Simulation summary

Cd3GeO4 (space group P1, No. 1) was studied in MS2, where its theoretical band gap Eg equals 1.42 eV.
Within TM, Ni3P2 (space group P-4m2, No. 115) (+1% uniaxial strain parallel to [100]) is found to have a theoretical band gap Eg of 0.00 eV.
A15 IrTi3 (uniaxially strained by +2% along [001], zero transverse strain) was studied in HSE06, where its theoretical band gap Eg equals 0.00 eV. When unstrained IrTi3 (A15, Pm-3n) is measured, the band gap is 0 eV (a metal, no gap).
ZnAu2PdY4 (space group R-3m, No. 166) (uniaxially strained by +2% along [11-20], zero transverse strain) was studied in PBEsol+DMFT, where its theoretical band gap Eg equals 0.00 eV.
Within HISS, MnGeN2 (manganese germanium nitride) (space group P63/mmc, No. 194) is found to have a theoretical band gap Eg of 0.00 eV. In experiments on MnGeN2 (Pna21), the band gap is 2.5 eV (powder, diffuse reflectance).
Pd6MnTi (space group P4/mmm, No. 123) (external pressure of 10 GPa) was studied in HSE06, where its theoretical band gap Eg equals 0.00 eV.
Within BEEF-vdW, W3Ti2Si2C7 (space group R3m) is found to have a theoretical band gap Eg of 0.00 eV.
Within GW (G₀W₀@r²SCAN), In7P3As3Sb (space group Imm2, No. 44) ([100]–[001] shear strain: +1.12%) is found to have a theoretical band gap Eg of 0.48 eV.
BiIn2Sb (space group P21/m, No. 11) ((100)-plane biaxial strain: +1.5%) was studied in r2SCAN (remark: doubtful: it relaxed to a cell whose proportions differ from the given one's by over 8%), where its theoretical band gap Eg equals 0.00 eV.
Within DD-r²SCANH, CdMgC2N4 (space group R-3m, No. 166) is found to have a theoretical band gap Eg of 5.37 eV.
Within r²SCAN+D3(BJ), ZrB12 (zirconium dodecaboride) (space group Fm-3m, No. 225) is found to have a theoretical band gap Eg of 0.00 eV. Experiment gives it a band gap of 0 eV (a metal, no gap).
Within PBEsol, FeRuGa (space group Amm2) is found to have a theoretical band gap Eg of 0.00 eV.
CuMo (space group R-3m, No. 166) was studied in HISS, where its theoretical band gap Eg equals 0.00 eV.
Rh5Os4 (space group I4/mmm, No. 139) was studied in r2SCAN, where its theoretical band gap Eg equals 0.00 eV.
Ga4NAs2P (space group R3m, No. 160) was studied in AM05, where its theoretical band gap Eg equals 0.00 eV.
Ga4SiC4 (space group P63mc, No. 186) (lattice parameters set to Al4SiC4 values) was studied in HSE06, where its theoretical band gap Eg equals 1.98 eV.
ZnYKCl6 (space group P312, No. 149) was studied in r²SCANh, where its theoretical band gap Eg equals 5.79 eV.
Cu2Fe3Pt3 (space group Cmmm, No. 65) was studied in LDA, where its theoretical band gap Eg equals 0.00 eV.
Within r2SCAN, Ba2PdS (space group R-3m) is found to have a theoretical band gap Eg of 1.08 eV.
Within r2SCAN, AlGa2N2P (space group Imm2, No. 44) ((010)-plane biaxial strain: -0.5%) is found to have a theoretical band gap Eg of 0.56 eV.
C14H10Br2 (space group P21/c, No. 14) (external pressure of 1.5 GPa) was studied in GW (G₀W₀@PBE), where its theoretical band gap Eg equals 5.52 eV.
LaKSeTe (space group R3m) (on the lattice of LaTlSeTe) was studied in TPSS, where its theoretical band gap Eg equals 1.81 eV.
MnB4 (manganese tetraboride) (space group Immm, No. 71) (+1.5% biaxial strain parallel to (001), zero out-of-plane strain) was studied in OFR2, where its theoretical band gap Eg equals 0.00 eV.
Bi2CuAgO2S2 (space group P-4m2, No. 115) was studied in N12-SX, where its theoretical band gap Eg equals 1.41 eV.
Within Hartree-Fock, Ca3SiO (space group Imma, No. 74) (uniaxially strained by +1% along [010], zero transverse strain) is found to have a theoretical band gap Eg of 5.32 eV. Experiment gives unstrained Ca3SiO (Imma) a band gap of 0.87 eV (powder, diffuse reflectance).
Hg3MgSe2Te2 (space group Cmm2, No. 35) was studied in r²SCAN0, where its theoretical band gap Eg equals 1.47 eV.
Within DSH, Xe (space group Im-3m) is found to have a theoretical band gap Eg of 10.27 eV. When Xe (solid, Fm-3m) is measured, the band gap is 9.32 eV (4.2 K, exciton absorption series limit).
C6H6BFO2 (space group P21/c) (+1% biaxial strain in the (010) plane) was studied in RS-DDH, where its theoretical band gap Eg equals 6.60 eV.
Rh2Cu2WTa (space group Imm2, No. 44) was studied in HSE06, where its theoretical band gap Eg equals 0.00 eV.
Within RS-DDH, Zn3V2O8 (zinc orthovanadate) (space group R-3m, No. 166) ((0001)-plane biaxial strain: +2%) is found to have a theoretical band gap Eg of 5.22 eV. Experiment gives unstrained Zn3V2O8 (Cmce) a band gap of 2.96 eV (powder, UV-vis absorption edge with integrating sphere).
WScO4 (space group Cmmm, No. 65) was studied in HSE06, where its theoretical band gap Eg equals 0.00 eV.
BiSn3Cu4Ba2 (space group P-4m2, No. 115) ((100)-plane biaxial strain: +2%) was studied in PBEsol, where its theoretical band gap Eg equals 0.00 eV.